DFT results

* Zn4Mn2As2Te3 in I-4m2, double counting: following, kelvin: 600: PBEsol+DMFT at 600 K magnetic ions' share of the states at the poorer edge of the gap by DMFT, taken as 0 if there is no gap or a wide band sets it 21 %
* Cs2CrO4 in C2/m, compare: structure: LDA volume in LDA 19.51 Å³ per atom, formation energy in LDA -2.267 eV per atom; vs experimental value: Cs2CrO4 (Pnma): volume 20.71 Å³/atom (diffraction), formation enthalpy -1430 kJ/mol (298 K, thermochemical tables)
* cesium chromium trichloride in C2/c: r²SCAN+rVV10 volume 27.1 Å³/atom; vs experimental value: CsCrCl3 (P63mc): volume 28.38 Å³/atom (diffraction)
* PaTlS3 in Pm-3m: r²SCAN+rVV10 density 6.22 g/cm³, energy above competing phases 25 meV/atom, cohesive energy 5.05 eV/atom
* Ba(OH)2·H2O in Pmc21: PBE volume 12.3 Å³/atom
* rubidium tetrachloropalladate in I4/mmm: r2SCAN density 3.48 g/cm³, cohesive energy 3.13 eV/atom, states at Fermi level 0.194 per eV per atom
* WMnMg2O6 in R3: r²SCAN+U volume 10.8 Å³/atom
* TiCrO4 in Cmmm: HSE06 band gap by HSE06 1.22 eV
* WCr2Ra3O9 in R-3m: r²SCAN+U+rVV10 density 8.57 g/cm³
* Mn4NBr5 in P-3m1: r²SCAN+U+rVV10 density 4.70 g/cm³, energy above competing phases 87 meV/atom
* CoNiTlSe2 in I-4m2: r²SCAN+rVV10 computed band gap 0.00 eV
* Mn3Li2N3 in Pmmn, double counting: following, kelvin: 600: PBEsol+DMFT at 600 K magnetic ions' share of the states at the poorer edge of the gap by DMFT, taken as 0 if there is no gap or a wide band sets it 0.0 %
* SnTlCsTe3 in Cmcm: r²SCAN+rVV10 net moment 0.00 μB/atom
* CuBi2RbTe4 in Cmcm: r²SCAN+rVV10 volume 33.5 Å³/atom
* AlB2-type ytterbium disilicide: r2SCAN density 6.95 g/cm³, energy above competing phases 28 meV/atom, cohesive energy 4.32 eV/atom; vs experimental value: density 7.54 g/cm³ (hexagonal)
* Cs3CoO4 in I-42m: r2SCAN net moment 0.00 μB/atom
* Bi3Zr5 in P63/mcm: r2SCAN volume 24.0 Å³/atom
* PdCeBa2O6 in Fm-3m: r2SCAN net moment 0.00 μB/atom
* BaReO3Cl3 in P31c: r²SCAN+rVV10 net moment 0.00 μB/atom
* KIO4 in I41/a: r2SCAN (remark: the crystal is unstable) energy to give off O2 -0.88 eV per molecule
* AlNaSi(001) surface in P4/nmm: PBE work function 2.24 eV
* YCI in C2/m: PBEsol volume 24.2 Å³/atom; vs experimental value: volume 24.03 Å³/atom (diffraction)
* L12 Pd3Y in Pm-3m: PBE net moment 0.00 μB/atom
* Ho4B2O9 in C2: PBE volume 12.9 Å³/atom